With DFT (LDA), we obtain for Ga₂V₆C (I4/mmm, #139) (+1.5% (100) biaxial strain) (remark: doubtful: the cells may differ in a second way, such as a distortion that only some of them made, so their differences needn't come from the stated change) a N(E) within ~0.2 eV of E_F of 0.755 states/eV per atom.
Calculations on FeTi2S4 (Fd-3m) with optB88-vdW yield a magnetization M of 0.00 Bohr magnetons per atom.
Calculations on Al₃Sc₄Ge (Pmm2, #25) with DFT-PBEsol yield a N(E) within ~0.2 eV of E_F of 0.879 states/eV per atom.
Calculations on rock-salt MgS (Fm-3m) with GW (G0W0@PBE) yield a computed min. direct gap of 5.055 eV.
Calculations on WRuNi2Ge2 (P4mm) with HISS yield a computed band gap E_g of 0.00 eV.
Calculations on ZrHf₂SiO₈ (P4̄2m, #111) with mBEEF yield a median energy of optical excitations of 9.702 eV.
Calculations on Cu2HgSnS4 (I-42m) (at 4 GPa) with DFT-HSE06 yield a computed band gap E_g of 0.84 eV. As measured, Cu2HgSnS4 (I-42m) at ambient pressure has a band gap of 0.83 eV (powder, UV/Vis/NIR diffuse reflectance).
With DFT-r2SCAN, we obtain for Rb₂Si₂Se₅ (C2/c, #15) (-2.4% (001) biaxial strain) a mean atomic volume of 31.9 Å^3/atom.
With r²SCAN-L, we obtain for 1T-manganese ditelluride (P3̄m1, #164) (remark: doubtful: it includes the strain energy of another functional's geometry) a formation energy of -0.35 eV atom⁻¹. In the lab, MnTe2 (Pa-3) shows a formation enthalpy of -125.6 kJ/mol.
With DFT-r2SCAN, we obtain for MgCaO₄ (P1̄, #2) (P1̄ ordered phase, 58% dissimilar pairs) (remark: doubtful) a CBM effective mass of 2.22 m0.
With DFT-PBEsol, we obtain for CsCl-type indium monoselenide (Pm3̄m, #221) a N(E) within ~0.2 eV of E_F of 0.405 states/eV per atom and a mean carrier speed at the Fermi energy of 7.694 10⁵ m/s.
With DFT-r2SCAN, we obtain for InScN2 (P3m1) an E − E(P3̄m1 order, 50% unlike pairs) of 3.054 meV per atom.
Calculations on PtAgKF₆ (P312, #149) with B3LYP yield a computed band gap E_g of 4.37 eV.
With optPBE-vdW, we obtain for Ge₂Si₃C₇ (Amm2, #38) a formation energy of 0.91 eV atom⁻¹.
Calculations on Al₆VTa (Cmmm, #65) (-2% (010) biaxial strain) with PET-OMat-S (machine-learned potential) yield a mean atomic volume of 14.9 Å^3/atom.
Calculations on BiBa₂Sb₃O₈ (Cm, #8) with rSCAN (remark: doubtful) yield a hole effective mass (harmonic mean over directions) of 1.726 m0.
Calculations on AuPbF₅ (P1̄, #2) with MVS (remark: doubtful) yield a CBM effective mass of 0.65 m0.
Calculations on AuAgK₂S₂ (Ama2, #40) with PET-OMat-S (machine-learned potential) yield a mean atomic volume of 25.9 Å^3/atom.
Calculations on MoSnPtTe₆ (P3m1, #156) with r²SCAN+rVV10 yield a computed band gap E_g of 0.00 eV.
Calculations on fcc krypton with sX-LDA yield a CBM effective mass of 0.47 m0. As measured, it has an electron mass of 0.5 m_e (solid, from Wannier series of methyl iodide impurity, impurity absorption spectra).
With HISS, we obtain for Ru₂LuBP (Cmcm, #63) a computed band gap E_g of 0.00 eV.
With DFT-r2SCAN, we obtain for AgBaSbO₄ (P4̄2c, #112) a formation energy of -1.54 eV atom⁻¹.
With DFT-r2SCAN, we obtain for V5C6 (Cmmm) (on the lattice of V5B6) a N(E) within ~0.4 eV of E_F of 0.518 states/eV per atom.
With r²SCAN+rVV10, we obtain for Ga₂In₂P₂AsSb (C2, #5) (remark: doubtful: it includes the strain energy of another functional's geometry) a formation energy of -0.31 eV atom⁻¹.